Co4Fe9Si3 [R-3m]
functional: r2SCAN
volume: 11.1 Å³ per atom

RhMg3 [P-1]
functional: PBEsol
formation energy: -0.26 eV per atom

CaPb2WO6 [R3]
functional: HSE06
theoretical band gap: 3.53 eV

ordered Cs0.5Rb0.5Te [Pmc2_1]
functional: DD-r2SCANH with spin-orbit coupling
theoretical band gap: 2.22 eV

ScB [Pm-3m]
functional: r2SCAN
volume: 13.0 Å³ per atom

PbRh [Pm-3m]
functional: r2SCAN
volume: 18.7 Å³ per atom
experimental value: PbRh (P6/mmm): volume = 20.61 Å³/atom (diffraction)

URuB [Pnma]
functional: r2SCAN
volume: 14.0 Å³ per atom

CuThAsO [P4/nmm]
functional: r2SCAN
net magnetic moment: 0.00 μB per atom

Ag3K2CsSb2 [R-3m]
functional: HSE06
theoretical least direct gap: 1.59 eV

Rb2AgFeCl6 [R-3m]
functional: r2SCAN+rVV10
formation energy: -1.57 eV per atom

SrOHCl [P6_3mc]
functional: r2SCAN+rVV10
net magnetic moment: 0.00 μB per atom

Pa3Fe4RbO12 [Amm2]
functional: r2SCAN+U
volume: 14.7 Å³ per atom